Computed values

## cubic Laves phase Co2Hf
r²SCAN+D4 results
lattice constant a: 6.877 Å
experiment: a = 6.896 Å (C15, 298 K)

## orthorhombic calcium metagermanate perovskite
vdW-DF3-opt2 results
formation energy: -2.46 eV/atom
experiment: CaGeO3 (P-1): formation enthalpy = -1280 kJ/mol (298 K, thermochemical tables)

## zircon dysprosium orthovanadate
DFT-LDA results
isotropic shear modulus: 54.8 GPa
isotropic Young's modulus: 147 GPa
isotropic Poisson's ratio: 0.344
elastic constant C11: 287 GPa
elastic constant C12: 59.1 GPa
elastic constant C13: 96.7 GPa
experiment: C11 = 242 GPa, C12 = 50 GPa

## alpha-dirhodium trioxide
HSE06 hybrid DFT results
calculated least direct gap: 2.73 eV
experiment: Rh2O3 (III, Pbca): band gap = 1.2 eV

## Ba(IO3)2·H2O (C2/c, monoclinic)
DFT (PBEsol) results
formation energy: -1.12 eV/atom
experiment: formation enthalpy = -1337 kJ/mol for Ba(IO3)2(H2O) (monoclinic, 298 K)

## C15 Ir2Lu
BEEF-vdW results
formation energy: -0.78 eV/atom

## cubic Sc2O3 (Ia-3)
revPBE results
formation energy: -3.38 eV/atom
experiment: formation enthalpy = -1906.7 kJ/mol (298 K)

## rhombohedral arsenic
r²SCANh results
remark: it relaxed far from the starting structure
calculated band gap: 1.05 eV
experiment: As (amorphous): band gap = 1.18 eV (300 K)

## B20 iron monogermanide (P213, cubic)
optB88-vdW results
formation energy: -0.04 eV/atom

## chalcopyrite copper indium selenide
revPBE results
formation energy: -0.41 eV/atom
experiment: formation enthalpy = -0.52 eV/atom

## corundum-type Ta2Mg4O9
RPBE results
static dielectric constant: 14.0
experiment: static permittivity = 10 (ceramic, microwave frequency)

## Cr7C3 (Pnma)
HSE06 hybrid DFT results
calculated band gap: 0.08 eV
experiment: Cr7C3 (hexagonal, P63mc): band gap = 0 eV (metallic, no gap)

## GaZr2 (I4/mcm, tetragonal)
LAK results
formation energy: -0.53 eV/atom
experiment: formation enthalpy = -160 kJ/mol (give or take 0.022, by direct synthesis calorimetry)

## vacancy-ordered double perovskite rubidium hexabromotellurate(IV) (Fm-3m, cubic)
PBE+D3 results
formation energy: -1.08 eV/atom

## InSmBa2Se5 (Cmc21, orthorhombic)
DFT-LDA results
lattice constant a: 4.233 Å
lattice constant b: 18.455 Å
lattice constant c: 12.998 Å
experiment: a = 4.287, b = 18.805, c = 13.25 Å (153 K, diffraction, on the paper's own axes)

## Sn2ZnSr2OS6 (P-421m, tetragonal), structure from r2SCAN relaxation
HISS results
calculated least direct gap: 3.70 eV
experiment: band gap = 3.52 eV

## InYBa2Te5 (Cmc21, orthorhombic)
B3LYP results
lattice constant a: 4.623 Å
lattice constant b: 20.949 Å
lattice constant c: 14.685 Å
experiment: a = 4.514, b = 20.087, c = 14.093 Å (153 K, X-ray diffraction, on the paper's own axes)

## cerium monosilicide (CeSi) (Pnma, orthorhombic)
r²SCAN+rVV10 results
remark: in its own antiferromagnetic order
net magnetic moment: 0.00 μB/atom
experiment: saturation moment per atom = 0.875 μB (orthorhombic FeB-type, single crystal)

## SrCrO4 (P21/c), on the r2SCAN structure
DD-r²SCANH with spin-orbit coupling results
calculated least direct gap: 5.70 eV

## cubic perovskite potassium metatantalate, structure from r2SCAN relaxation
r²SCAN with spin-orbit coupling, by independent particles and with the shift to HSE06's gap, at 589 nm results
refractive index: 2.18
birefringence: 0.000
experiment: refractive index = 2.24 (cubic perovskite, single crystal, paraelectric phase)

## pyrite-type NiS2 (Pa-3)
vdW-DF3-opt2 results
bulk modulus: 107 GPa
experiment: bulk modulus = 109 GPa (vaesite, linear P-V fit to 4 GPa, static compression)

## melilite-type CdSr2Ge2OS6
PBE+D3 results
calculated least direct gap: 2.43 eV
experiment: band gap = 2.95 eV (optical)

## samarium(II) telluride (SmTe) (Fm-3m, cubic), after r2SCAN+rVV10 structural relaxation
PBEsol with Hubbard-I f levels results
remark: on the cell of the trivalent ion
calculated band gap: 0.20 eV
experiment: SmTe (cubic, Fm-3m): band gap = 0.63 eV (4f-5d transition)

## BaSn5 (P6/mmm)
DFT-LDA results
volume: 28.1 Å³/atom